Computed values

crystal, symmetry, case, experiment, functional, remark, result
Sr2AgAl, "P2_1/m, monoclinic", -, -, DFT-LDA, doubtful: it includes the strain energy of another functional's geometry, formation energy per atom -0.20 eV/atom
HfZrSi4C6, Cm, -, -, TASK, -, me* 0.33 m_e
MoRh2Pt, Pmm2, +1.5% uniaxial strain along [010], -, r2SCAN meta-GGA, -, longest Mo bond length in the first coordination shell 2.774 Å; mean lateral strain ε_lat -0.452 %
C7H8S, "P2_1, monoclinic", -, -, rVV10, -, crystal density 1.268 g/cc; average nearest-neighbor distance 1.146 Å; a-axis lattice constant 5.281 Å; cell length b 5.140 Å; length of lattice vector c 12.02 Å; conventional-cell β 94.45 degrees
Sr2MgH6, "P-3m1, trigonal", -, -, DFT-LDA, -, VRH shear modulus G 43.24 GPa; polycrystalline Young's modulus (Hill) 101.1 GPa; c11 106.7 GPa; c12 15.30 GPa; c13 27.35 GPa
Co2C (dicobalt carbide), "Pbcn, orthorhombic", -, density 7.76 g/cm³, r2SCAN meta-GGA, -, "crystal density 8.119 g/cc; average nearest-neighbor distance 1.868 Å; a-axis lattice constant 4.301 Å; cell length b 5.208 Å; length of lattice vector c 4.744 Å; ⟨dNN⟩ (C site, 6-fold coordination) 1.885 Å"
Ni7Al, I4/mmm, -, -, DFT (PBEsol), -, theoretical band gap Eg 0.00 eV
Ga3NBi2, P4/mmm, -, -, r2SCAN meta-GGA, -, average volume per atom 20.7 Å³ per atom
Fe2PdPtTe8, "C2/m, monoclinic", +2% biaxial strain in the (001) plane, -, v2-sregTM, -, net magnetization 0.17 μB/atom
In2B2NAs3, "Amm2, orthorhombic", -, -, DFT (PBEsol), -, density of states within about 0.2 eV of the Fermi energy 0.459 states/eV per atom
Ba3ZrTi2O9, "Pmm2, orthorhombic", at 3 GPa, -, r2SCAN meta-GGA, -, me* 0.82 m_e
ZrB12, Fm-3m, -, "volume 7.82 Å³/atom (293 K, diffraction)", OFR2, -, average volume per atom 7.8 Å³ per atom
CoCu3, Cmcm, spins parallel, -, r2SCAN meta-GGA, doubtful, average volume per atom 11.3 Å³ per atom
Ga5Al2N7, Imm2, Imm2 order with 43% unlike pairs, -, GFN1-xTB (tight binding), -, "E − E(Imm2 order, 29% unlike pairs) -6.778 meV per atom"
Ag2CuS2, "P2_1/c, monoclinic", -, -, DFT (PBEsol), -, formation energy per atom -0.07 eV/atom
Ni5GaSe2, I4/mmm, -1% biaxial strain in the (001) plane, -, vdW-DF-cx, -, density of states within about 0.2 eV of the Fermi energy 0.511 states/eV per atom
ordered Si0.5Sn0.5, "P4_122, tetragonal", -, -, DFT-LDA, -, average volume per atom 26.0 Å³ per atom
IrB2 (iridium diboride), "Pmmn, orthorhombic", at 20 GPa, -, DFT (PBEsol), -, density of states within about 0.2 eV of the Fermi energy 0.258 states/eV per atom
MoGa2SbO8, Cmmm, -, -, r2SCAN meta-GGA, not the ground state, net magnetization 0.08 μB/atom
C5H4N2Se2, "P2_1/m, monoclinic", -, -, optB88-vdW, -, theoretical band gap Eg 0.00 eV
Sn4TeS7, P3m1, "+3% biaxial strain in the (0001) plane, other dimensions held", -, r2SCAN-L, -, "theoretical direct gap Eg,dir 1.193 eV"
InSH, "Pm, monoclinic", -, -, rev-vdW-DF2, doubtful, cell length b 10.48 Å
anticotunnite magnesium germanide, -, "+1.6% biaxial strain in the (001) plane, other dimensions held", -, DFT-LDA, -, "density of states within about 0.4 eV of the Fermi energy 0.208 states/eV per atom; elastic strain energy 4.132 meV per atom; average in-plane normal stress (+ tensile, − compressive) 2.019 GPa"
CsErSe2, "R-3m, rhombohedral", -, -, DFT (PBEsol), -, "crystal density 6.074 g/cc; average nearest-neighbor distance 3.028 Å; a-axis lattice constant 4.211 Å; length of lattice vector c 24.46 Å; ⟨dNN⟩ (Se site, 3-fold coordination) 2.856 Å"
PtCoCu2Al6, "P3m1, trigonal", -, -, vdW-DF-cx, -, theoretical band gap Eg 0.00 eV
ZnInSbTe, "R3m, rhombohedral", -, -, PET-OMAD-S (machine-learned potential), -, c44 20.20 GPa; Hill-averaged Poisson ratio 0.282; polycrystalline longitudinal sound velocity 3.589 km s⁻¹; S-wave velocity of the polycrystalline material 1.977 km s⁻¹; Debye characteristic temperature from elastic data 207.7 K
Nb4VB6, "Cmmm, orthorhombic", -, -, MS0, doubtful: it includes the strain energy of another functional's geometry, formation energy per atom -0.70 eV/atom
Mg2SiS4, "P-3m1, trigonal", +1% uniaxial strain along [11-20], -, DFT (PBEsol), -, average volume per atom 19.8 Å³ per atom
Sr2CaBr6, C2/m, -, -, r2SCAN+D3(BJ), -, formation energy per atom -2.57 eV/atom
Rb2Li2ZrTe4, "C222, orthorhombic", -, -, CAM-B3LYP, -, "theoretical direct gap Eg,dir 5.013 eV"
Cs2NbCl4I2, "I4/mmm, tetragonal", -, -, r2SCAN+SOC, -, formation energy per atom -1.72 eV/atom
FeRhPtAu5, "Pmm2, orthorhombic", -, -, r2SCAN meta-GGA, -, density of states within about 0.2 eV of the Fermi energy 0.480 states/eV per atom; spin polarization near EF -32.84 %; VRH shear modulus G 36.08 GPa; polycrystalline Young's modulus (Hill) 101.2 GPa; maximum local spin moment 3.499 μB; Hill-averaged Poisson ratio 0.402